1. rhombohedral BiRh15(BO3)16 [R-3, rhombohedral]: B3LYP volume 9.4 Å^3/atom
2. tetragonal KMnSe2 [I-42d, tetragonal]: DFT (r2SCAN) E_f -1.00 eV atom⁻¹
3. orthorhombic TeS2 [Pbca, orthorhombic]: rev-vdW-DF2 density 3.77 g/cm^3
4. monoclinic BeGaSiN3 [P2_1, monoclinic]: DFT (r2SCAN) effective mass of electrons 0.40 m_0
5. orthorhombic NaYSiO4 [Pnma, orthorhombic]: hybrid DFT (HSE06) E_f -3.09 eV atom⁻¹
6. Cd2TaNbO7 [Imma]: DFT (r2SCAN) volume 12.8 Å^3/atom
7. trigonal MgBeSiC2 [P3m1, trigonal]: HSE06+D3 E_f -0.20 eV atom⁻¹
8. Pt3Te [I4/mmm]: r2SCAN+rVV10 density 15.42 g/cm^3, energy above the convex hull of competing phases 78 meV per atom, cohesive energy 5.32 eV atom⁻¹, N(E_F) 0.80 per eV per atom
9. tetragonal BaMgGe [P4/nmm, tetragonal]: DFT (r2SCAN) volume 28.8 Å^3/atom [measured: volume 28.42 Å³/atom (diffraction)]
10. monoclinic BaAu2Sb2 [P2_1/m, monoclinic]: r2SCAN+rVV10 E_f -0.67 eV atom⁻¹
11. rhombohedral MgNiAl6V8O32 [R3, rhombohedral], (0001) slab: HSE06, as a correction to r2SCAN+rVV10 HSE06 ionisation potential (IP) 10.05 eV, EA (HSE06) 7.51 eV
12. Ba3ScRuAsO4 [P4/nmm], (001) surface: DFT (PBEsol) WF 1.24 eV
13. ZrPb [Cmcm], (010) surface: DFT (r2SCAN) γ_surf 0.66 J/m^2
14. cubic OsGe [P2_13, cubic], (110) slab: DFT (r2SCAN) γ_surf 1.78 J/m^2
15. Ca9As2S6 [P-31m], (2-1-12) surface: DFT (r2SCAN) IP 3.71 eV
16. tetragonal MgPt2Sn3 [I-42d, tetragonal], (111) slab: DFT (PBEsol) γ_surf 0.92 J/m^2
17. NaCl-type ThN: r2SCAN+rVV10 density 11.93 g/cm^3, cohesive energy 7.37 eV atom⁻¹, N(E_F) 0.503 per eV per atom [measured: density 11.9 g/cm³, cohesive energy 1426 kJ/mol (heats of formation)]
18. trigonal YO [P-3m1, trigonal]: r2SCAN, for its lowest face surface energy 0.83 J/m^2, ionisation energy (IE) for this crystal face 3.06 eV
19. rhombohedral In2O3 [R-3m, rhombohedral]: r2SCAN+rVV10 density 6.97 g/cm^3, energy above the convex hull of competing phases 226 meV per atom, cohesive energy 4.45 eV atom⁻¹ [measured: In2O3 (Ia-3): density 7.12 g/cm³ (bulk); In2O3 (cubic, Ia-3): cohesive energy 4.4626 eV per atom (0 K)]
20. rhombohedral NiPd [R-3m, rhombohedral]: DFT (r2SCAN) G 69 GPa, tensile modulus 186 GPa
21. tetragonal Mg6Hf9N16 [I-42m, tetragonal], (102) slab: DFT (r2SCAN) γ_surf 2.75 J/m^2
22. triclinic Y11AgNb3ReO28 [P1, triclinic]: G0W0@r2SCAN, before the exciton calculated G0W0 band gap without excitonic effects 2.00 eV
23. Ti8SnO [C2221], (041) surface: DFT (PBEsol) γ_surf 2.05 J/m^2
24. hexagonal BeSe [P6_3/mmc, hexagonal]: r2SCANh magnetic moment 0.00 μ_B/atom